Simulation summary

With GW (G₀W₀@PBE), we obtain for Ga2AlP2As in P3m1 (external pressure of 6 GPa) a calculated smallest direct gap of 2.550 eV.
Calculations on palladium silicide (PdSi) in Pmmn (external pressure of 1.5 GPa) with DFT-PBE yield a volume of 14 Å³/atom. In the lab, PdSi (Pnma) at ambient pressure shows a volume of 14.65 Å³/atom (diffraction).
Calculations on Ta2WN3 in R32 with DFT (r2SCAN) yield a density of states within about 0.2 eV of the Fermi level of 0.357 states/eV per atom, a shear modulus (Hill average) of 217.4 GPa, a Young's modulus (Hill average) of 546.0 GPa, an elastic constant C11 of 662.3 GPa, an elastic constant C12 of 209.2 GPa and an elastic constant C13 of 206.5 GPa.
With DFT-PBE, we obtain for PtPdSi in F-43m (on the lattice of PtNiSi) (remark: without LO-TO splitting) a highest zone-center phonon frequency of 385 cm-1.